Calculated properties

Q: What does DFT-HSE06 give for vacancy-ordered double perovskite rubidium hexachlorostannate?
A: The calculated minimum direct band gap is 3.913 eV.
As measured, it has an optical gap of 4.42 eV (powder, diffuse reflectance).

Task: estimate the DFT-r2SCAN result for triclinic Zn2AgI5 [P1, triclinic] (under 3 GPa pressure).
Answer: minimum optical phonon frequency ω_min at the Γ point (imaginary modes negative) 26.36 cm⁻¹, mean clamped-ion dielectric constant 5.093 and long-wavelength index of refraction (isotropic average) 2.257

Q: What does DFT-r2SCAN give for Cd3MgSe4 [I-42m]?
A: The calculated energy gap is 1.58 eV.

Q: What does rVV10 give for trigonal Li2TeBr6 [P-31m, trigonal]?
A: The hole effective mass (harmonic mean over directions) is 1.638 mₑ, the GH is 9.00 GPa, the VRH Young's modulus is 23.08 GPa, the elastic stiffness coefficient c11 is 40.66 GPa, the elastic stiffness coefficient c12 is 12.37 GPa and the elastic stiffness coefficient c13 is 8.19 GPa.

Task: estimate the DFT (LDA) result for cubic PdRb2H6 [Fm-3m, cubic] (remark: without LO-TO splitting).
Answer: highest-frequency Γ mode without LO–TO splitting 1961 cm⁻¹

Q: What does DFT (LDA) give for cubic PtNi3Ti4Ge4 [P-43m, cubic]?
A: The enthalpy of formation is -0.79 eV atom⁻¹.

Q: What does TM give for Y2Ga [I4/mcm] (remark: doubtful: it includes the strain energy of another functional's geometry)?
A: The enthalpy of formation is -0.45 eV atom⁻¹.

Task: estimate the DFT-HSE06 result for Ta3Pd [Pm-3n].
Answer: average DOS within approximately ±0.2 eV of the Fermi level 0.717 states/eV per atom, GH 100.2 GPa, VRH Young's modulus 261.3 GPa, elastic stiffness coefficient c11 435.4 GPa, elastic stiffness coefficient c12 115.6 GPa and elastic stiffness coefficient c44 72.58 GPa